DFT results

## CSW4 in I-4m2
PET-MAD-S 1.6 (machine-learned potential) results
remark: without LO-TO splitting
ω_max(Γ): 609 cm⁻¹

## BiSe4Ta in I41/amd
PET-MAD-S 1.6 (machine-learned potential) results
remark: without LO-TO splitting
ω_max(Γ): 275 cm⁻¹

## GeHfN2 in P4/mmm
revPBE results
remark: without LO-TO splitting
ω_max(Γ): 397 cm⁻¹

## Ni9PdPt2 in P4/mmm
EAM (force field) results
remark: without LO-TO splitting
ω_max(Γ): 286 cm⁻¹

## Cd4SeSnTe4 in R3m
PET-OMAD-S (machine-learned potential) results
remark: without LO-TO splitting
ω_max(Γ): 144 cm⁻¹

## wurtzite AlSb in P63mc, -4.5% biaxial strain in the (0001) plane, other dimensions held
GGA-PBEsol results
remark: without LO-TO splitting
ω_max(Γ): 353 cm⁻¹
experimental value: unstrained AlSb (F-43m): highest zone-centre phonon = 319 cm⁻¹ (infrared reststrahlen reflectivity)

## orthorhombic SiSe2 in Ibam, +0.75% biaxial strain in the (001) plane
CHGNet 0.3.0+D3(BJ) (machine-learned potential) results
remark: without LO-TO splitting
ω_max(Γ): 413 cm⁻¹
experimental value: unstrained SiSe2 (bulk chain structure of edge-sharing tetrahedra, Ibam): highest zone-centre phonon = 515 cm⁻¹ (Raman)

## Sc2AlN3 in Immm, +1.5% biaxial strain in the (001) plane
r²SCAN results
remark: without LO-TO splitting
ω_max(Γ): 625 cm⁻¹

## MgPbS2 in Pmmn
GGA-PBEsol results
remark: without LO-TO splitting
ω_max(Γ): 272 cm⁻¹

## H2NbSc in Pmmm
GGA-PBEsol results
remark: without LO-TO splitting
ω_max(Γ): 1452 cm⁻¹

## CGe7 in Amm2
SevenNet-l3i5 (machine-learned potential) results
remark: without LO-TO splitting
ω_max(Γ): 493 cm⁻¹

## ordered Hf0.5Zr0.5 in P-6m2, +1% isotropic strain within the (0001) plane
PET-MAD-S 1.6 (machine-learned potential) results
remark: without LO-TO splitting
ω_max(Γ): 135 cm⁻¹

## Ba2Br2O in Cmmm
MACE-MPA-0+D3(BJ) (machine-learned potential) results
remark: without LO-TO splitting
ω_max(Γ): 361 cm⁻¹

## ZrTi3O8 in P2/m, -2% biaxial strain in the (010) plane
GGA-PBEsol results
remark: without LO-TO splitting
ω_max(Γ): 826 cm⁻¹

## MoN2Zr in R-3m
PET-MAD-S 1.6 (machine-learned potential) results
remark: without LO-TO splitting
ω_max(Γ): 530 cm⁻¹

## Mg2SbS2 in P63/mmc
PBE+D3(BJ) results
remark: without LO-TO splitting
ω_max(Γ): 402 cm⁻¹

## W3Nb in Cmmm
GGA-PBEsol results
remark: without LO-TO splitting
ω_max(Γ): 232 cm⁻¹

## silicon (Si)
PBE+SOC results
remark: without LO-TO splitting
ω_max(Γ): 511 cm⁻¹
experimental value: highest zone-centre phonon = 520 cm⁻¹ (diamond cubic, single crystal, micro-Raman)

## Hg5Se2Te3 in R3m
SevenNet-l3i5 (machine-learned potential) results
remark: without LO-TO splitting
ω_max(Γ): 150 cm⁻¹

## indium (In) in I41/amd
GGA-PBE results
remark: without LO-TO splitting
ω_max(Γ): 109 cm⁻¹

## HMoTi in Cm
PET-OMat-S (machine-learned potential) results
remark: without LO-TO splitting
ω_max(Γ): 1770 cm⁻¹

## Ag3AuCl4 in P-43m
GFN1-xTB (tight binding) results
remark: without LO-TO splitting
ω_max(Γ): 231 cm⁻¹

## Fe2CoPt in Cmcm
EAM (force field) results
remark: without LO-TO splitting
ω_max(Γ): 319 cm⁻¹

## LiPOS in P3m1
PET-OMat-S (machine-learned potential) results
remark: without LO-TO splitting
ω_max(Γ): 531 cm⁻¹